formula, space group, case, method, calculated E_gap [eV], expt.
Al5 As6 In1, Pmm2, -, HSE06+D3(BJ)-ATM, 1.91, -
(110) Ge1 Te4 Zr1 surface, Cmc21, 3.8 Å thick film, HSE06@PBE, 1.82, "Ge1 Te4 Zr1 (Cmc21): optical gap 0.5 eV (roughly, an indirect gap, at room temperature, from a Tauc plot, on bulk flakes)"
TiGeSi2N4O2, P1, -, GW (G0W0@PBE), 4.76, -
pyrite-type MgTe2, -, -, HSE06, 1.85, -